crystal & space group & case & functional & remark & result & experiment \\
\hline
NbWMo$_{2}$Si$_{8}$ & I$\bar{4}$m2 & - & GGA-PBE & - & formation energy from the elements -0.4 eV/atom & - \\
Ir6AgNi & P-6m2 & - & MACE-MPA-0 (machine-learned potential) & - & lowest optical phonon frequency at Γ (imaginary shown as negative) 67.97 cm^-1 & - \\
wurtzite AlN & - & - & GGA-PBE & - & calculated band gap 4.1 eV & band gap 6.2 eV (wurtzite, 298 K) \\
In$_{3}$Ga & Cmmm & under an applied pressure of 3 GPa & DFT-LDA & - & volume per atom 22 Å3/atom & - \\
ilmenite CdSnO$_{3}$ & - & under an applied pressure of 3 GPa & GGA-PBEsol & - & calculated E$_{g}$ (direct) 1.310 eV & CdSnO3 (ilmenite, R-3) at ambient pressure: band gap 3.07 eV \\
InGaAlN$_{3}$ & P3m1 & ε$_{biax}$ = +0.75% in the (11$\bar{2}$0) plane & GGA-PBE & - & length of lattice vector a 3.091 Å; cell length c 7.665 Å; density 6.678 g/cc; mean nearest-neighbour (NN) spacing 2.146 Å; shortest In–neighbor distance in the first coordination shell 2.303 Å; maximum first-shell bond length around indium 2.314 Å & - \\
TaSi$_{4}$C$_{5}$ & Cm & - & PET-OMat-S (machine-learned potential) & without LO-TO splitting & maximum zone-center phonon frequency (no LO-TO splitting) 838 cm^-1 & - \\
W$_{2}$MoS$_{6}$ & - & 2D slab, +1.2% uniaxial strain along the shortest lattice vector & GGA-PBEsol & - & resulting in-plane strain in the transverse direction -0.260 % & - \\
In$_{5}$P$_{2}$As$_{3}$ & R3m & ε$_{biax}$ = +0.75% in the (11$\bar{2}$0) plane & PBE+D3(BJ) & - & calculated band gap 0.0 eV & In5P2As3 (alloy, F-43m): band gap 0.79 eV (film, 77 K, photoluminescence) \\
O3-type NaCrS$_{2}$ & - & ε$_{biax}$ = -3% in the (0001) plane & r²SCAN & - & calculated band gap 1.6 eV & - \\
rock-salt NaBr & - & ε$_{biax}$ = -0.75% in the (111) plane & GGA-PBE & - & E$_{strained}$ − E$_{unstrained}$ 0.569 meV/atom; mean in-plane stress (negative in compression) -0.271 GPa & - \\
Co4VZrSi4 & C2/m & - & GGA-PBEsol & - & formation energy from the elements -0.6 eV/atom & - \\
GdPtHgMg & F$\bar{4}$3m & - & PBEsol+U & - & DOS near E$_{F}$ (about ±0.2 eV) 0.583 states/eV per atom; spin polarization ratio near the Fermi energy 0.19 %; maximum atom-resolved spin moment 6.928 μ_B & - \\
LuYTi$_{2}$O$_{6}$ & P4/mmm & - & MACE-MPA-0 (machine-learned potential) & - & lowest optical phonon frequency at Γ (imaginary shown as negative) -150.4 cm^-1 & - \\
HfNbFe$_{4}$ & F$\bar{4}$3m & - & SevenNet-0 (machine-learned potential) & - & lowest optical phonon frequency at Γ (imaginary shown as negative) 99.15 cm^-1 & - \\
GeSb$_{2}$Se$_{4}$ & - & 2D slab & GGA-PBEsol & - & mean nearest-neighbour (NN) spacing 2.756 Å; distance between the outermost atomic planes 10.29 Å; length of lattice vector a 3.944 Å; average Sb-site bond length (6 nearest neighbors) 2.869 Å & - \\
MgI$_{2}$ & R$\bar{3}$m & - & HSE06@PBE & - & calculated band gap 4.2 eV & - \\
K$_{2}$AgCoF$_{6}$ & Fm$\bar{3}$m & ε$_{biax}$ = +1% in the (001) plane & GGA-PBEsol & doubtful: the cells may differ in a second way, such as a distortion that only some of them made, so their differences needn't come from the stated change & magnetization M 0.3 μB per atom & - \\
NaBS$_{2}$ & P2$_{1}$/c & ε$_{biax}$ = +0.75% in the (001) plane & GGA-PBEsol & doubtful & electron band mass 1.00 mₑ & - \\
A15 V$_{3}$Pb & Pm$\bar{3}$n & - & r²SCAN & - & density 9.617 g/cc; mean nearest-neighbour (NN) spacing 2.569 Å; length of lattice vector a 4.991 Å; average Pb-site bond length (12 nearest neighbors) 2.790 Å & a = 4.937 Å (A15) \\
In2GaAs3 & Cmc21 & - & PET-OMat-S+D3(BJ) (machine-learned potential) & - & volume per atom 27 Å3/atom & - \\
Mg$_{2}$OsH$_{6}$ & Fm$\bar{3}$m & ε$_{biax}$ = -1.5% in the (111) plane & GGA-PBEsol & - & calculated E$_{g}$ (direct) 3.249 eV & - \\
Ba$_{3}$SrO$_{4}$ & Pm$\bar{3}$m & uniaxial strain ∥ [001]: +1.5% & GGA-PBE & - & volume per atom 21 Å3/atom & - \\
Sn$_{4}$S$_{7}$Se & P3m1 & uniaxial strain ∥ [0001]: +3% & PBE+D3(BJ) & - & harmonic mean of the directional hole effective masses 0.504 mₑ; E$_{strained}$ − E$_{unstrained}$ 1.491 meV/atom; uniaxial stress σ (positive in tension) 0.713 GPa & - \\
WMo2ReS8 & Pmm2 & +1% uniaxial strain along [100] & r²SCAN+D3(BJ) & - & calculated band gap 0.0 eV & - \\
Pb2CoN2 & I4/mmm & - & GGA-PBEsol & not the ground state & volume per atom 17 Å3/atom & - \\
brannerite-type ZnV$_{2}$O$_{6}$ & - & uniaxial [010] strain of -3.6%, laterally clamped & GGA-PBEsol & - & harmonic mean of the directional hole effective masses 1.157 mₑ; E$_{strained}$ − E$_{unstrained}$ 12.60 meV/atom; uniaxial stress σ (positive in tension) -9.942 GPa & - \\
MgZn$_{3}$O$_{4}$ & P3m1 & ε$_{biax}$ = -0.5% in the (0001) plane & PET-OMat-S (machine-learned potential) & - & E$_{strained}$ − E$_{unstrained}$ 0.422 meV/atom; mean in-plane stress (negative in compression) -1.054 GPa & - \\
alpha-quartz SiO2 & P3221 & - & rigid-ion Morse (force field) & - & bulk modulus B 38 GPa & bulk modulus 36 GPa (quartz, 298 K) \\
Y$_{4}$Cr$_{3}$O$_{12}$ & R$\bar{3}$ & - & PBE+U & - & formation energy from the elements -3.0 eV/atom & - \\
Mo4Cr2CN5 & P3m1 & - & SevenNet-0 (machine-learned potential) & - & volume per atom 10 Å3/atom & - \\
HgCdSeTe & P4/mmm & - & GGA-PBE & - & DOS near E$_{F}$ (about ±0.2 eV) 0.359 states/eV per atom & - \\